crystal & space group & case & measured & functional & remark & E_vac − E_VBM [eV] \\
\hline
C22H18CuLu2N2O18 (01-2) & P-1, triclinic & top layer 2 H, then H (out of HO), half a layer of C, O (out of HO), O and C3H, from the bulk band edges & - & r2SCAN+rVV10 & - & 5.61 \\
AgScS2 (10-12) & P-3m1, trigonal & top layer S, then AgSc, from the bulk band edges & - & r2SCAN & - & 5.73 \\
Ag2PdF4 (101) & I4/mmm, tetragonal & top layer AgF2, then Pd, from the bulk band edges & - & r2SCAN & - & 6.45 \\
SrTiO3 & P4mm & (100) surface, ending in TiO2 over SrO, from the bulk band edges & SrTiO3 (cubic perovskite, Pm-3m): ionisation energy 7.5 eV ((001) face, photoelectron spectroscopy) & HSE06 & - & 7.05 \\
BiHfSbO6 (0001) & P-31c, trigonal & top layer half a layer of Bi, then 3 O, from the bulk band edges & - & r2SCAN & - & 5.44 \\
NaNdO2 & I41/amd & (100) surface, ending in NaNdO2 over NaNdO2, from the bulk band edges & - & HSE06 & 4f levels left out & 5.17 \\
NiIrF6 (0001) & P-31c, trigonal & top layer 3 F, then Ir, from the bulk band edges & - & HSE06 & - & 9.87 \\
Ca2BeSi2O7 & P-421m & (110) surface, ending in Ca over 2 O, from the bulk band edges & - & HSE06 & - & 6.85 \\
ordered AgInTe0.5Se1.5 (110) & C2, monoclinic & top layer Te, then In, from the bulk band edges & - & r2SCAN+rVV10 & - & 5.38 \\
SrSnGeO5 (110) & C2/c, monoclinic & top layer O, then Sr, from the bulk band edges & - & r2SCAN & - & 7.65 \\
Nb2RuPtSn2 & I-42d & (101) surface, ending in half a plane of Pt over NbSn and Pt, from the bulk band edges & - & r2SCAN & - & 4.78 \\
Ag2SiS3 & P21/c & (100) surface, ending in Ag over S, from the bulk band edges & - & HSE06 & - & 6.13 \\
KSmP4O12 (110) & C2/c, monoclinic & top layer O, then Sm, from the bulk band edges & - & HSE06 & 4f levels left out & 8.41 \\
Ca2NbMoO6 & C2/m & (100) surface, ending in Ca2O2 over 2 O, from the bulk band edges & - & r2SCAN+U & - & 3.04 \\
Ba2CaWN4 & Fddd & (001) surface, ending in Ba over Ca, from the bulk band edges & - & HSE06 & - & 3.14 \\
CrBO3 & R-3c & (01-18) surface, ending in O over CrBO, from the bulk band edges & - & HSE06 & - & 7.40 \\
ordered GeTe0.75Se0.25 (010) & P2/c, monoclinic & top layer 2 Te, then 2 Ge, from the bulk band edges & - & HSE06 & - & 4.46 \\
YAB (YAl3(BO3)4) & R32, rhombohedral & (11-23) surface plane, top layer O, then 2 O, from the bulk band edges & - & HSE06 & - & 8.50 \\
α-FeP4 (001) & - & top layer half a layer of P, then P, 2 P and Fe, from the bulk band edges & - & r2SCAN & - & 5.52 \\
BaPd2O3 & I41/amd & (001) surface, ending in half a plane of Pd over BaO3, from the bulk band edges & - & r2SCAN & - & 4.12 \\
tetragonal Na3PS4 (101) & - & top layer half a layer of Na, then Na, from the bulk band edges & - & r2SCAN & - & 4.47 \\
OsBr4 (010) & Pbca, orthorhombic & top layer Br, then Br and Os, from the bulk band edges & - & HSE06 & - & 6.68 \\
LiErO2 & I41/amd & (101) surface, ending in Li over O, from the bulk band edges & - & HSE06 & 4f levels left out & 6.61 \\
Mg3WN4 (110) & Pmn21, orthorhombic & top layer Mg, then N and Mg, from the bulk band edges & - & r2SCAN & - & 4.91 \\
CsSmS2 (10-11) & R-3m, rhombohedral & top layer half a layer of Cs, then S, from the bulk band edges & - & HSE06 & 4f levels left out & 4.67 \\
β-Mn2V2O7 & C2/m & (010) surface, ending in Mn over 2 O, from the bulk band edges & Mn2V2O7 (phase not stated): ionisation energy 5.5 eV (n-type film, UPS) & r2SCAN+U & - & 5.72 \\
Cd2SnSiAs4 & I-4 & (001) surface, ending in half a plane of CdSn over 2 As, from the bulk band edges & - & r2SCAN+rVV10 & - & 4.83 \\
SrCu2SiS4 (001) & I-42m, tetragonal & top layer half a layer of Cu, then 2 S, from the bulk band edges & - & HSE06 & - & 5.68 \\
RbF·H2O (101) & Pnma, orthorhombic & top layer F, then RbH2, from the bulk band edges & - & HSE06 & - & 8.33 \\
NaBC6H3F5 (001) & P21, monoclinic & top layer F, then F and C, from the bulk band edges & - & r2SCAN+rVV10 & - & 6.88 \\
ordered CuGaSe0.5S1.5 (001) & C2, monoclinic & top layer S, then Ga, from the bulk band edges & - & r2SCAN & - & 5.41 \\
MgAl2SiN4 & I-42m & (101) surface, ending in half a plane of Mg over N, from the bulk band edges & - & r2SCAN & - & 5.69 \\